r2SCAN+rVV10 run on InKGe₄Se₉S (space group C2, no. 5) finished: total magnetic moment per atom = 0.00 μB per atom
r2SCAN run on InCo₂Sm (space group Pmma, no. 51) finished: mass density = 8.49 g cm⁻³, energy relative to competing phases = 43 meV per atom, DOS at E_F = 0.63 per eV per atom
PBEsol run on AlGa₂InO₆ (space group C2/m, no. 12), (100) surface finished: ionisation energy = 6.72 eV
r2SCAN run on Al3VO6 (space group P2) finished: V/N = 8.9 A^3/atom
r2SCAN run on W₁₁OsAl₈O₄₈ (space group P2, no. 3) finished: mass density = 5.09 g cm⁻³, energy relative to competing phases = 32 meV per atom, cohesive energy = 6.34 eV atom⁻¹
r2SCAN+rVV10 run on RuAsP3 (space group P1) finished: mass density = 5.47 g cm⁻³, energy relative to competing phases = 51 meV per atom, cohesive energy = 4.52 eV atom⁻¹
r2SCAN run on NiSrO₂ (space group P2₁2₁2₁, no. 19), (001) surface, no spin finished: ionisation energy = 2.28 eV
r2SCAN run on VNiAgO₄ (space group P4₁22, no. 91) finished: modulus of rigidity = 45 GPa, modulus of elasticity = 123 GPa
r2SCAN+rVV10 run on Ca₃Ge₄S₇ (space group R3, no. 146) finished: V/N = 22.1 A^3/atom
r2SCAN run on Sc₁₆GdBa₁₅O₄₀ (space group Pm, no. 6) finished: V/N = 15.5 A^3/atom
r2SCAN run on In₈ZnMg₃S₁₆ (space group P2/m, no. 10) finished: total magnetic moment per atom = 0.00 μB per atom
a search for hops corrected in HSE06 (with a learned potential, which alone relaxed some or all structures) run on ThGeO₄ (space group I4₁/amd, no. 141), ion: H, by: interstitial, directions: 3 finished: HSE06 hydrogen interstitial migration energy for three-dimensional diffusion = 0.51 eV
r2SCAN run on TaRb₃O₄ (space group P2₁3, no. 198) finished: formation energy from the elements = -2.40 eV atom⁻¹
r2SCAN+rVV10 run on LaKTe₂ (space group I4/mcm, no. 140) finished: total magnetic moment per atom = 0.00 μB per atom
r2SCAN+rVV10 run on Y₂Cu₂O₃HSeS (space group R-3m, no. 166) finished: modulus of rigidity = 34 GPa, modulus of elasticity = 90 GPa
r2SCAN+rVV10 run on Ba₅Ge₃O (space group P4/ncc, no. 130), (101) surface finished: workfunction = 1.98 eV
HSE06 run on AlSbSe₄ (space group I222, no. 23) finished: calculated energy band gap = 2.01 eV
r2SCAN run on MoLaO₄Cl (space group P2₁/c, no. 14) finished: calculated energy band gap = 3.18 eV
r2SCAN+D4 run on ζ-V2O5 (space group C2/m) finished: V/N = 12.4 A^3/atom; vs expt.: V2O5 (Pmmn): volume = 12.80 Å³/atom (292 K, diffraction)
r2SCAN+rVV10 run on W3Te2Se4 (space group C2/m), (100) surface finished: workfunction = 4.91 eV
r2SCAN+U run on Ba6Cm2Mo3O18 (space group R-3) finished: V/N = 15.2 A^3/atom
r2SCAN+rVV10 run on RhSiTe (space group Pbca, no. 61) finished: V/N = 18.9 A^3/atom
r2SCAN run on NiCaGe (space group Pnma, no. 62) finished: formation energy from the elements = -0.54 eV atom⁻¹
DD-r2SCANH with spin-orbit coupling run on GeTeSe (space group I2₁2₁2₁, no. 24) finished: calculated energy band gap = 1.28 eV